When gallium monoarsenide (uniaxial strain ∥ [110]: +3%, transverse dimensions constant) is calculated with bond-order (force field) (remark: without LO-TO splitting), the highest optical phonon frequency at Γ is 295 cm⁻¹. In the lab, unstrained GaAs (F-43m) shows a highest zone-centre phonon of 268.2 cm⁻¹ (far-infrared ellipsometry).